Simulation summary

At the GGA-PBEsol level, pyrochlore lanthanum dititanate (+3% biaxial strain in the (110) plane) shows a volume of 13.2 Å³ per atom. Experimentally, unstrained La2Ti2O7 (P21) has a volume of 12.65 Å³/atom (diffraction).